Calculated properties

| formula | symmetry | case | expt. | theory | result |
|---|---|---|---|---|---|
| 10H-silicon carbide | P3m1 | - | volume = 10.34 Å³/atom (diffraction) | GFN1-xTB (tight binding) | average volume per atom 11.3 A^3/atom |
| fluorite-type nickel disilicide | - | -1.6% uniaxial deformation along [001] | - | LDA (VWN) | N(E) within ~0.2 eV of E_F 0.290 states/eV per atom; Fermi velocity averaged over the Fermi surface 6.611 10⁵ m/s |
| Eu3CdO4 | Pm-3m | - | - | GGA-PBE | enthalpy of formation -2.36 eV per atom |
| RbLuAsI | R3m | at 4 GPa | - | GGA-PBEsol | cell length a 4.124 angstrom; unit-cell edge length c 24.10 angstrom; crystal density 6.488 g/cm^3; average nearest-neighbor distance 2.933 angstrom |
| hexagonal WS3 (tungsten trisulfide) | P6/mmm | - | - | optB88-vdW | enthalpy of formation -0.24 eV per atom |
| FeB-type HfSi | Pnma | +1% uniaxial strain along [100] | unstrained HfSi (Pnma): volume = 16.97 Å³/atom (diffraction) | r²SCAN | average volume per atom 17.0 A^3/atom |
| monoclinic WMoS2Se2 | Pm | - | - | r²SCAN+D3(BJ) | enthalpy of formation -0.85 eV per atom |
| rhombohedral PdCo3 | R-3m | - | - | MACE-MPA-0 (machine-learned potential) | average volume per atom 12.2 A^3/atom |